ZrRh (Pnma): calculated and measured properties

Volume: calculated: HSE12s 17.81 Å³/atom; LDA 17.32 Å³/atom; PET-OMat-S (machine-learned potential) 18.34 Å³/atom; HSE06 17.89 Å³/atom; PBEsol 17.65 Å³/atom; r2SCAN 18.09 Å³/atom; rMS-RPBEl 18.11 Å³/atom; r2SCAN+SOC 18.09 Å³/atom | lab: 19.66 Å³/atom (diffraction)